Simulation summary

r2SCAN+D3(BJ)-ATM run on octafluoronaphthalene (C₁₀F₈) finished: volume = 12.1 Å³ per atom [measured: volume 11.76 Å³/atom (100 K, diffraction)]